DFT results

- VAu5As (P4/mmm): r²SCAN (remark: not the ground state) enthalpy of formation 0.09 eV atom⁻¹
- Zr₃TiS₈ (#65): r2SCAN+rVV10 (remark: doubtful: it includes the strain energy of another functional's geometry) enthalpy of formation -1.67 eV atom⁻¹
- B₃Al₅Sb₇As (#160): GGA-PBEsol enthalpy of formation 0.21 eV atom⁻¹
- MoRh2 (I4/mmm): AM05 enthalpy of formation -0.16 eV atom⁻¹
- La6Co2Pd (P-31c): HSE (remark: doubtful: it includes the strain energy of another functional's geometry) enthalpy of formation -0.11 eV atom⁻¹
- Bi2O3 (R3m): vdW-DF2 (remark: doubtful: it relaxed to a cell whose proportions differ from the given one's by over 8%) enthalpy of formation -1.33 eV atom⁻¹ [experimental value: Bi2O3 (P21/c): formation enthalpy = -570.7 kJ/mol (298 K, Kubaschewski thermochemical tables)]
- La₅Cd₂Sn (#140): SCAN+rVV10 (remark: doubtful: it includes the strain energy of another functional's geometry) enthalpy of formation -0.48 eV atom⁻¹
- ScPdGa (#187): GGA-PBEsol enthalpy of formation -0.83 eV atom⁻¹
- Ir₂P₃N (#4): SG4 enthalpy of formation -0.36 eV atom⁻¹
- Rb2PdSSe (C2/m), C2/m order with 50% unlike pairs: PET-MAD-S 1.6 (machine-learned potential) enthalpy of formation -1.07 eV atom⁻¹
- Ti₃VMo₄Pd₄ (#2): r²SCAN enthalpy of formation -0.37 eV atom⁻¹
- Mo₂Ir₃Co₃ (#6): r²SCAN enthalpy of formation -0.17 eV atom⁻¹
- LaAlSe₃ (#167): MS1 enthalpy of formation -1.40 eV atom⁻¹
- InIrLi₂ (#139): PET-OMat-S (machine-learned potential) enthalpy of formation -0.20 eV atom⁻¹
- ZrGe2 (I4/mmm): HSE (remark: doubtful: it includes the strain energy of another functional's geometry) enthalpy of formation -0.34 eV atom⁻¹
- AuSn (P6/mmm): vdW-DF-cx (remark: doubtful: it includes the strain energy of another functional's geometry) enthalpy of formation 0.03 eV atom⁻¹ [experimental value: AuSn (hexagonal, P63/mmc): formation enthalpy = -30.5 kJ/mol (298 K)]
- IrPd₂NiSi₄ (#6): LAK (remark: doubtful: it includes the strain energy of another functional's geometry) enthalpy of formation -0.39 eV atom⁻¹
- Na₂TeO₄ (#139): SevenNet-0 (machine-learned potential) enthalpy of formation -1.37 eV atom⁻¹ [experimental value: Na2TeO4 (phase not stated): formation enthalpy = -313 kcal/mol, or -1.94 eV/atom (298 K)]
- SrPbIn₂Al₂Te₈ (#89): HSE enthalpy of formation -0.72 eV atom⁻¹
- Zr3Se2Te4 (P-3m1): rVV10 enthalpy of formation -0.99 eV atom⁻¹
- Ba₂AgAuIn (#47): SCAN+rVV10 (remark: doubtful: it includes the strain energy of another functional's geometry) enthalpy of formation -0.60 eV atom⁻¹
- VNi (#51): GGA-PBEsol enthalpy of formation -0.21 eV atom⁻¹
- Re₂S₂SeTe (#6): r2SCAN+rVV10 enthalpy of formation -0.32 eV atom⁻¹
- Al₂TaC₂ (#15): AM05 (remark: doubtful: it includes the strain energy of another functional's geometry) enthalpy of formation 0.06 eV atom⁻¹
- MgMnCu4Zn2 (P4/mmm): vdW-DF2 enthalpy of formation -0.03 eV atom⁻¹
- CdCo₃V₄O₁₂ (#204): BEEF-vdW (remark: doubtful: it includes the strain energy of another functional's geometry) enthalpy of formation -1.72 eV atom⁻¹
- Ti2Mo2SSe7 (P3m1): SOGGA (remark: doubtful: it includes the strain energy of another functional's geometry) enthalpy of formation -0.86 eV atom⁻¹
- Cu₅SnGe (#123): GGA-PBEsol enthalpy of formation 0.04 eV atom⁻¹
- Nb2Ti4Mo3 (P-3m1): SevenNet-l3i5 (machine-learned potential) enthalpy of formation -0.13 eV atom⁻¹
- Ta3ZnN (Cmcm): HSE enthalpy of formation -0.60 eV atom⁻¹
- PrMnTiSn₂ (#119): mBEEF (remark: doubtful: it includes the strain energy of another functional's geometry) enthalpy of formation -0.48 eV atom⁻¹
- wurtzite-stannite Cu₂ZnGeSe₄: r²SCAN enthalpy of formation -0.43 eV atom⁻¹